First-principles data

Formula & Space group & observed & Theory & G [GPa] & E-modulus [GPa] \\
\hline
SmHf2Rh3 & P4/mmm & - & DFT-PBEsol & 37 & 104 \\
Ba2SrWO6 & C2/m & - & r2SCAN+rVV10 & 37 & 100 \\
CuSn2As3 & Cc & - & DFT-r2SCAN & 33 & 83 \\
Pt3Sn2Sb & Cmcm & - & DFT-r2SCAN & 45 & 123 \\
AgInSnSe4 & I-4 & - & DFT-r2SCAN & 15 & 37 \\
ScPtIn & P-62m & - & DFT-r2SCAN & 41 & 110 \\
BiTiNbO6 & Pna21 & - & r2SCAN+U & 79 & 198 \\
Cu2O & Pn-3m & shear modulus 10.35 GPa (cuprite), Young's modulus 30.12 GPa & r2SCAN+U & 5 & 15 \\